In experiments on undoped ZnCu2GeS4 (I-4), the band gap is 2.25 eV (single crystal, spectroscopic ellipsometry at room temperature).
Task: estimate the DFT (PBEsol) result for In at the Ge position ($\mathrm{In_{Ge}}$) in kesterite ZnCu$_2$GeS$_4$ in I-4 (1 of 4 replaced).
Answer: theoretical width of the largest electronic gap close to E$_F$ 0.576 eV and theoretical E$_{gap}$ (HOMO-LUMO) 0.000 eV

Q: What does SOGGA11 give for Sc8Ag4LiMg2Cu in Imm2 (remark: doubtful: it includes the strain energy of another functional's geometry)?
A: The E$_f$ is -0.2 eV per atom.

Q: What does DFT-LDA give for a (010)-oriented surface of Co$_2$Sc$_7$Se$_2$ in Imm2 (film 6.9 angstroms in thickness)?
A: The N(E) within ~0.2 eV of E$_F$ is 1.258 states/eV per atom.

Task: estimate the r2SCAN meta-GGA result for a (001)-oriented surface of SnLa$_2$SrO$_6$ in P2$_1$/c (film 9.0 angstroms in thickness).
Answer: surface energy σ 0.9 J/m²

Q: What does DFT (PBEsol) give for a neutral As-on-Ag antisite defect ($\mathrm{As_{Ag}}$) in AgCaAsO$_4$ in Cmcm (28 atoms per supercell)?
A: The total spin magnetic moment of the cell is 2 μ_B and the highest spin magnetic moment among all atomic sites is 0.626 μ_B.

Task: estimate the HSE06 hybrid DFT result for Te at the Sn position ($\mathrm{Te_{Sn}}$) in Sn$_2$Sr$_3$O$_7$ in Cmcm (1 of 4 replaced) (remark: doubtful: it includes the strain energy of another functional's geometry).
Answer: ΔE$_{sub}$ 3.3 eV

Q: What does PET-OMAD-S (machine-learned potential) give for Pt$_3$RhLa$_2$Si$_4$ in P-4m2?
A: The C$_{44}$ is 70.79 GPa and the Hill-averaged Poisson ratio is 0.343.

Q: What does r²SCAN+SOC give for a (100)-oriented surface of SnWF$_5$ in C2/c (film 8.4 angstroms in thickness)?
A: The EA is 4.2 eV.

Task: estimate the r2SCAN meta-GGA result for Nb at the Ta position ($\mathrm{Nb_{Ta}}$) (next to 2 Ta and 6 W) in W$_{13}$Ta$_3$ in Amm2 (1 of 6 replaced).
Answer: ΔE$_{sub}$ 0.1 eV

Q: What does DFT-LDA give for K$_2$HOBr in P2$_1$/m (remark: doubtful: it includes the strain energy of another functional's geometry)?
A: The E$_f$ is -1.7 eV per atom.

Task: estimate the DD-RSH-CAM result for a neutral Sr vacancy (site 1 of 2) in Sr2GeO4 in P21/m (28-atom cell) (remark: doubtful).
Answer: theoretical width of the largest electronic gap close to E$_F$ 4.138 eV

Task: estimate the HSE06 hybrid DFT result for MgGa12 in Im-3 (remark: doubtful: it includes the strain energy of another functional's geometry).
Answer: E$_f$ 0.0 eV per atom

Task: estimate the SOGGA result for RhIr$_4$ in R-3m.
Answer: N(E) within ~0.4 eV of E$_F$ 1.037 states/eV per atom

Q: What does r²SCAN-L give for RuTi$_2$ in Cmcm (remark: doubtful: it includes the strain energy of another functional's geometry)?
A: The E$_f$ is -0.5 eV per atom.

Task: estimate the r2SCAN meta-GGA result for a (010)-oriented surface of WZnO$_4$ in P2$_1$/c (film 11.7 angstroms in thickness).
Answer: valence band maximum below the vacuum level 7.6 eV

Q: What does DFT (PBEsol) give for a neutral B vacancy (3-fold site) in CaW2B6 in Immm (27-atom cell, from the pure elements)?
A: The energy of formation is 2.7 eV.

Task: estimate the HSE06 hybrid DFT result for the (001) surface of K2TeSe3 in P21/c (6.3 Å film).
Answer: EA 2.8 eV

Q: What does r²SCAN+D4 give for a neutral Al vacancy (site 1 of 2) in AlB2N3 in Pm (48-atom cell, from the pure elements) (remark: doubtful: it includes the strain energy of another functional's geometry)?
A: The energy of formation is 7.2 eV.

Q: What does PBE0 give for N at the P position ($\mathrm{N_{P}}$) (site 1 of 8) in ordered Ga$_{0.625}$Al$_{0.375}$P in Pm (1 of 16 replaced)?
A: The theoretical width of the largest electronic gap close to E$_F$ is 1.928 eV and the theoretical E$_{gap}$ (HOMO-LUMO) is 1.928 eV.

In experiments on undoped SnZnP2 (I-42d), the band gap is 1.66 eV.
Task: estimate the DFT (PBEsol) result for Au at the Sn position ($\mathrm{Au_{Sn}}$) in chalcopyrite SnZnP$_2$ (1 of 8 replaced).
Answer: theoretical width of the largest electronic gap close to E$_F$ 0.468 eV and theoretical E$_{gap}$ (HOMO-LUMO) 0.000 eV

Task: estimate the PET-MAD-S 1.6 (machine-learned potential) result for Pt$_2$MoGe$_3$ in Pmc2$_1$.
Answer: volume per atom 16 Å³/atom

Task: estimate the r²SCAN+D3(BJ) result for a sheet of ordered W$_{0.75}$Mo$_{0.25}$S$_2$ in Pm (1 monolayer).
Answer: average electron effective mass 0.35 m₀

Q: What does MACE-MPA-0+D3(BJ) (machine-learned potential) give for Se substituting for S (4-fold site) in BiSbOS2 in Cmme (1 in 12)?
A: The ΔE$_{sub}$ is 0.1 eV.

Task: estimate the HSE06 hybrid DFT result for the (10-10) surface of NaGeP in P63mc (12.5 Å film).
Answer: EA 3.5 eV

Q: What does DD-PBE0 give for a neutral Hf vacancy ($\mathrm{V_{Hf}}$) (next to 6 S) in ordered Hf$_{0.6}$Zr$_{0.4}$S$_{1.2}$Se$_{0.8}$ in P3m1 (45 atoms per supercell)?
A: The theoretical width of the largest electronic gap close to E$_F$ is 0.740 eV and the theoretical E$_{gap}$ (HOMO-LUMO) is 0.740 eV.

Task: estimate the HSE06 hybrid DFT result for Zn at the Ag position ($\mathrm{Zn_{Ag}}$) (site 3 of 6) in CuAg$_2$ in P3m1 (1 of 24 replaced).
Answer: N(E) within ~0.4 eV of E$_F$ 0.227 states/eV per atom

Experimentally, Fe (δ, Im-3m) has a mean surface energy of 2.08 J/m² (polycrystal).
Task: estimate the MEAM (force field) result for the (111) surface of Fe in Fm-3m (9.8 Å film).
Answer: surface energy σ 2.1 J/m²

Q: What does DFT (PBEsol) give for a (11-20)-oriented surface of VMnInF$_6$ in P312 (film 5.5 angstroms in thickness)?
A: The highest spin magnetic moment among all atomic sites is 4.178 μ_B.

Task: estimate the DFT (PBEsol) result for a neutral La vacancy ($\mathrm{V_{La}}$) (next to 4 Ge and 3 In) in InLa$_2$Ge in Amm2 (28 atoms per supercell).
Answer: N(E) within ~0.4 eV of E$_F$ 0.870 states/eV per atom

Experimentally, BP (zincblende, F-43m) has a band gap of 2.1 eV (300 K).
Task: estimate the GAM result for wurtzite BP in P63mc.
Answer: theoretical width of the largest electronic gap close to E$_F$ 1.230 eV and theoretical E$_{gap}$ (HOMO-LUMO) 1.230 eV

Task: estimate the r2SCAN meta-GGA result for BiBa$_2$SbO$_6$ in R-3.
Answer: E$_f$ -2.3 eV per atom

Task: estimate the DFT-LDA result for Ga$_2$Y$_2$Se in C2/m.
Answer: N(E) within ~0.4 eV of E$_F$ 0.242 states/eV per atom